PET-OMat-S (machine-learned potential) gives NbSiC2 (P3m1) a lowest q = 0 optical phonon frequency ν$_{opt}$ (minus sign if imaginary) of 64.40 1/cm.
PBE+D3 predicts that a Na$_2$BiSbO$_4$(100) slab (No. 5) (5.9 Å thick film) (remark: doubtful: it includes the strain energy of another functional's geometry) has a surface energy per unit area of 0.64 J/m².
LAK predicts that the (100) surface of Al3PSb2 (Imm2) (10.5 Å film) (remark: doubtful: it includes the strain energy of another functional's geometry) has a surface energy per unit area of 0.71 J/m².
PBE predicts that the (100) surface of Ba2CdAs2 (Cmc21) (9.1 Å film) (remark: doubtful: it includes the strain energy of another functional's geometry) has a surface energy per unit area of 0.71 J/m².
PW91 gives CaCu5-type LaNi5 (P6/mmm) a density of states N(E) averaged over approximately E$_F$ ± 0.4 eV of 1.064 states/eV per atom, a spin polarisation of the electronic states near the Fermi level of -24.68 % and a largest local spin magnetic moment μ$_{spin}$ of 0.295 μ_B.
MACE-MPA-0 (machine-learned potential) gives NiAgIn$_4$ (No. 97) an E$_{form}$ of -0.04 eV per atom.
LAK gives Pd$_3$Li$_3$Al$_2$ (No. 25) a density of states N(E) averaged over approximately E$_F$ ± 0.4 eV of 0.373 states/eV per atom.
r²SCANh predicts that In2TaVO8 (Amm2) (remark: doubtful: it includes the strain energy of another functional's geometry) has an energy of mixing ΔE$_{mix}$ (reference states: InVO$_4$ and InTaO$_4$, both in space group Cmcm) of 9.199 meV per atom.
r²SCAN+D3(BJ) gives a free-standing 2D crystal of Mo$_2$S$_3$Se (No. 6) (1L) a mean distance to the closest neighbouring atom of 2.420 Å, a thickness between the outermost atoms of 3.264 Å, a length of lattice vector a of 3.204 Å and a cell parameter along the b axis of 5.544 Å.
r²SCAN predicts that P substituting for C in a sheet of C (2.08% P) has a calculated HOMO-LUMO energy gap ΔE$_{HL}$ of 0.000 eV.
PBEsol gives Au$_{\mathrm{Cd}}$ (site 3 of 4) in Cd$_6$SSe$_5$ (No. 146) (1 out of 12) (remark: doubtful: it includes the strain energy of another functional's geometry) a ΔE$_{sub}$ of 2.43 eV.
PBE gives a film with its surfaces parallel to the (0001) planes of MgSnO$_3$ (magnesium metastannate) (roughly 10 Å in thickness, outermost Mg sites occupied by Cd) an ionization potential of 5.79 eV.
WC predicts that a wurtzite cadmium selenide(10$\bar{1}$0) slab (No. 186) (15.2 Å thick film) has a CBM depth below vacuum of 4.72 eV. Measurements on CdSe (hexagonal, P63mc) find an electron affinity of 4.95 eV.
revPBE+D3(BJ) gives Ge$_{\mathrm{Sb}}$ in B$_2$AsSb (No. 160) (1 out of 7) a ΔE$_{sub}$ of -0.24 eV.
r²SCAN+SOC predicts that a (0001)-oriented surface of Ge (germanium) (No. 194) (12.4 Å thick film) (remark: doubtful: it includes the strain energy of another functional's geometry) has a surface energy per unit area of 0.32 J/m². Experimentally, Ge (Fd-3m) has a surface energy of 1.06 J/m² ({111} implied).
r²SCAN predicts that wurtzite GaP (P63mc) has a mean clamped-ion dielectric constant of 9.339 and an orientationally averaged refractive index in the long-wavelength limit of 3.056. In the lab, GaP (F-43m) shows a refractive index of 2.964 (at 10000 nm). In the lab, GaP (cubic, F-43m) shows an electronic permittivity of 9.11.